PBEsol gives Sc₂InAlN₄ (P4/mmm, #123) a bulk modulus B of 201 GPa. PBEsol gives CdZnSn₂O₆ (R3, #146) a cell parameter a of 5.415 Å, a lattice parameter c of 14.42 Å, a volumetric mass density of 6.956 g/cm³, a mean nearest-neighbor separation of 2.065 Å, a shortest bond length from Sn to its first coordination sphere of 2.044 Å and a largest Sn–ligand distance in the first coordination shell of 2.139 Å. WC predicts that AlB2-type ZrB₂ (P6/mmm, #191) has an electronic density of states near the Fermi level (within about 0.2 eV) of 0.103 states/eV per atom. r2SCAN predicts that RhGe (Pnma) (+0.8% uniaxial strain along [100]) has a cell parameter a of 5.705 Å, a lattice constant b of 3.294 Å, a lattice parameter c of 6.439 Å, a volumetric mass density of 9.635 g/cm³, a mean nearest-neighbor separation of 2.476 Å and a shortest bond length from Ge to its first coordination sphere of 2.476 Å. Measurements on RhGe (orthorhombic MnP-type, Pnma) find a = 5.704, b = 3.215, c = 6.504 Å (Pnma setting, single crystal X-ray diffraction, on the paper's own axes). Measurements on unstrained RhGe (orthorhombic, Pnma) find a density of 9.7 g/cm³. SCAN gives alpha-Sr₂VO₄ (I4/mmm, #139) ((110) biaxial strain, ε = +1.5%) an electronic density of states near the Fermi level (within about 0.2 eV) of 0.276 states/eV per atom, a degree of spin polarisation around EF of 98.71 % and a maximum spin magnetic moment on a single atom of 0.997 μB. PBEsol predicts that NaMgAs (P4/nmm, #129) has a computed energy band gap of 1.00 eV. PBE predicts that CuGaO₂ (R3m, #160) (at 3 gigapascals) has an electronic density of states near the Fermi level (within about 0.2 eV) of 0.377 states/eV per atom and an avg. Fermi velocity vF of 1.714 10⁵ m/s. PBEsol gives Ba₂NdPaO₆ (Fm3̄m, #225) (remark: doubtful) a hole effective mass (harmonic mean over directions) of 6.740 m_e. PBE+D3(BJ) gives β-Ga2O3 (C2/m) (+4.5% biaxial strain in the (001) plane) an energy relative to the unstrained structure of 41.75 meV per atom and an average in-plane stress (σxx + σyy)/2 (tensile > 0) of 13.13 GPa. HSE06@PBE gives Li₂TaNbO₆ (R3, #146) ((112̄0) biaxial strain, ε = +1.5%) a computed lowest direct bandgap of 5.373 eV. PBEsol gives Sr2CrVO6 (P4/mmm) (remark: not the ground state) a ΔEf of -2.71 eV atom⁻¹. PBE gives ScGa₃Al₂N₆ (Cm, #8) ([100] axis strained uniaxially by +0.75%) a largest Ga–ligand distance in the first coordination shell of 2.020 Å and an average transverse strain of -0.197 %. GFN1-xTB (tight binding) gives GeSi₅ (Imm2, #44) (at 8 gigapascals) (remark: without LO-TO splitting) a highest phonon wavenumber at q = 0 (without LO–TO splitting) of 504 1/cm. PBE gives rock-salt SnSb (Fm3̄m, #225) a cell volume per atom of 29.5 Å³ per atom. In the lab, SnSb (Fm-3m) shows a volume of 28.79 Å³/atom (diffraction). LDA gives Ga2BAl3N6 (P31m) (+2% biaxial strain in the (0001) plane, other dimensions held) a computed lowest direct bandgap of 3.004 eV. PBE predicts that Hf₄AlGeC₂ (P6̄m2, #187) (in the Ti₄AlGeC₂ lattice) has an electronic density of states near the Fermi level (within about 0.2 eV) of 0.332 states/eV per atom.